Calculated properties

## hexagonal Zr2Br3Cl3 (P-62m)
HSE06 results
calculated band-gap energy: 1.03 eV

## monoclinic RbK2(SeO3)F (Cm)
HSE06 results
calculated band-gap energy: 6.08 eV

## tetragonal Rb4BaAs2Se (I4/mcm)
r2SCAN+rVV10 results
calculated band-gap energy: 0.66 eV

## cubic HgZn3Se4 (P-43m)
HSE06 results
calculated band-gap energy: 1.61 eV

## trigonal CaInSbTe (P3m1)
HSE06 results
calculated band-gap energy: 1.12 eV

## K3Au4Zn5 (Cm)
r2SCAN+rVV10 results
calculated band-gap energy: 0.00 eV

## orthorhombic Cu3Ga3Te2I8 (C222)
HSE06+D3 results
calculated band-gap energy: 2.33 eV

## monoclinic Y2Cl3 (C2/m)
HSE06 results
calculated band-gap energy: 1.22 eV
experiment: optical gap 1.14 eV (at room temperature, from optical reflectance, on a pressed powder)

## Hg2NbCl7 (I-4m2)
HSE06 results
calculated band-gap energy: 1.69 eV

## tetragonal NaZn2GaTe4 (I-42m)
r2SCAN+rVV10 results
calculated band-gap energy: 1.53 eV

## hexagonal SrAl2P2 (P6_3/mmc)
HSE06 results
calculated band-gap energy: 0.68 eV

## tetragonal Nb3As (I-4)
r²SCAN results
calculated band-gap energy: 0.00 eV
experiment: Nb3As (Ti3P type, P42/n): band gap 0 eV (a metal, no gap)

## monoclinic Ba(BF4)2 (C2/m)
r2SCAN+rVV10 results
calculated band-gap energy: 9.21 eV

## orthorhombic CuVO2F2 (Cmcm)
r2SCAN+rVV10 results
calculated band-gap energy: 0.00 eV

## orthorhombic LiBF4 (Cmcm)
HSE06 results
calculated band-gap energy: 11.33 eV

## tetragonal Zr2ReIn (P4/mmm)
r²SCAN results
calculated band-gap energy: 0.00 eV

## rhombohedral BaTiO3
r²SCAN results
calculated band-gap energy: 2.87 eV
experiment: BaTiO3 (perovskite, P4mm): band gap 3.3 eV (approximate)

## K3AgBr4 (Pm-3m)
HSE06 results
calculated band-gap energy: 2.86 eV

## tetragonal CsBiOSe (P4/nmm)
HSE06 results
calculated band-gap energy: 1.36 eV

## tetragonal SrPdPtH3 (I4mm)
PBEsol results
calculated band-gap energy: 0.00 eV

## MoP2Se2 (P63/mmc)
DD-r2SCANH with spin-orbit coupling results
calculated band-gap energy: 1.12 eV

## trigonal Rb2BaO2 (P-3m1)
HSE06 results
calculated band-gap energy: 1.22 eV

## hexagonal NaHgZn4 (P-6m2)
r²SCAN results
calculated band-gap energy: 0.00 eV

## monoclinic CuC4N3 (P2_1)
r2SCAN+D4 results
calculated band-gap energy: 2.35 eV